Simulation summary

| Compound | Symmetry | Case | Theory | Remark | Result | observed |
|---|---|---|---|---|---|---|
| Cd1 S2 Se1 Zn2 | No. 156 | (0001) in-plane biaxial strain of +2.4%, no out-of-plane cell relaxation | MACE-MPA-0+D3(BJ) (machine-learned potential) | - | energy relative to the unstrained cell 10.23 meV/atom; mean in-plane stress, positive in tension 2.900 GPa | - |
| Al16 Hf3 Sr3 | No. 12 | (001) in-plane biaxial strain of -3%, no out-of-plane cell relaxation | PET-OMAD-S (machine-learned potential) | - | energy relative to the unstrained cell 21.38 meV/atom; mean in-plane stress, positive in tension -6.091 GPa | - |
| Al1 Ga1 N1 P1 | No. 25 | uniaxial [100] strain of +0.75% | PET-OMAD-S (machine-learned potential) | - | volume 15 Å³/atom | - |
| Hf1 S1 Se1 | No. 156 | (0001) biaxial strain, ε = -0.5% | PBE+D3(BJ) | - | strain normal to the (0001) plane 0.192 % | - |
| Al4 Cu1 Rh1 | No. 97 | uniaxial [110] strain of -1% | rSCAN | - | density of states within about 0.2 eV of the Fermi level 0.365 states/eV per atom | - |
| gadolinium dodecaboride | No. 225 | uniaxial [110] strain of +2% | MACE-MPA-0 (machine-learned potential) | - | energy relative to the unstrained cell 3.581 meV/atom; uniaxial stress, positive in tension 6.971 GPa | - |
| HfTaAlC | P-3m1 | P-3m1 order with 17% unlike pairs | TPSS | doubtful: it includes the strain energy of another functional's geometry | formation energy -0.7 eV/atom | - |
| NbVO4 | Pmn21 | - | PET-OMat-S (machine-learned potential) | - | volume 12 Å³/atom | - |
| chalcopyrite copper gallium selenide | - | at 6 GPa | DFT-PBE | - | volume 22 Å³/atom | CuGaSe2 (I-42d) at ambient pressure: volume = 21.76 Å³/atom (293 K, diffraction) |
| Ge1 N8 Si3 Zn4 | No. 81 | (110) biaxial strain, ε = -0.8% | DFT (LDA) | - | volume 10 Å³/atom | - |
| Bi2Sc2Se3Te3 | Cm | - | r²SCAN+D3(BJ) | - | computed band gap 0.7 eV | - |
| Cr2 K3 Na1 O8 | No. 164 | uniaxial [0001] strain of +3% | DFT-r2SCAN | - | computed smallest direct gap 3.078 eV | - |
| Al2 Nb1 Se8 Ta1 | No. 12 | keeping the V2TaNbSe8 lattice | DFT (LDA) | - | density of states within about 0.4 eV of the Fermi level 0.291 states/eV per atom | - |
| LaFe3Sn2 | P6/mmm | - | DFT-PBE | - | magnetic moment 1.0 μB/atom | - |
| Mg5 O6 Zn1 | No. 12 | - | DFT-PBEsol | - | hole mass (harmonic mean over directions) 1.676 m_e | - |
| As1 B1 N2 | No. 160 | - | rev-vdW-DF2 | - | density 3.849 g/cm³; mean distance to the nearest neighbour 1.713 Å; lattice constant a 2.696 Å; lattice constant c 23.39 Å; mean distance from the As site to its 3 nearest neighbours 1.869 Å | - |
| germanium monosulfide | - | two-dimensional (2D) nanosheet | LAK | - | hole mass (harmonic mean over directions) 0.473 m_e | - |
| fcc elemental silver | - | - | SCC-DFTB (tight binding) | - | bulk modulus 105 GPa | bulk modulus = 100.7 GPa (300 K) |
| Cd1 Ge2 S5 Si1 | No. 8 | - | DFT-PBEsol | doubtful: it includes the strain energy of another functional's geometry | formation energy -0.3 eV/atom | - |
| Cd1 O2 Zn1 | No. 123 | - | DFT-PBE | - | volume 12 Å³/atom | - |
| CoNi3 | R-3m | -1.5% biaxial strain in the (0001) plane | DFT-PBEsol | - | density of states within about 0.2 eV of the Fermi level 1.176 states/eV per atom; mean Fermi velocity 3.054 10⁵ m/s; spin polarisation near the Fermi level -72.61 %; largest spin moment on one atom 1.668 μB; energy relative to the unstrained cell 7.759 meV/atom; mean in-plane stress, positive in tension -8.457 GPa | unstrained CoNi3 (alloy, Fm-3m): ordered moment = 1.9 μB (for Co, neutron diffuse scattering) |
| TlAlSb2 | P-4m2 | +4.5% shear strain between [100] and [001] | DFT-PBEsol | - | energy relative to the unstrained cell 5.437 meV/atom; shear stress 1.188 GPa | - |
| Al1 Ga3 N4 | No. 156 | - | MACE-MPA-0 (machine-learned potential) | - | shear modulus (Hill average) 102.4 GPa; Young's modulus (Hill average) 253.3 GPa; elastic constant C11 312.4 GPa; elastic constant C12 107.8 GPa; elastic constant C13 62.70 GPa; elastic constant C33 353.2 GPa | - |
| hafnia | No. 12 | - | DFT-PBEsol | - | computed band gap 4.8 eV | HfO2 (phase not stated): band gap = 5.8 eV |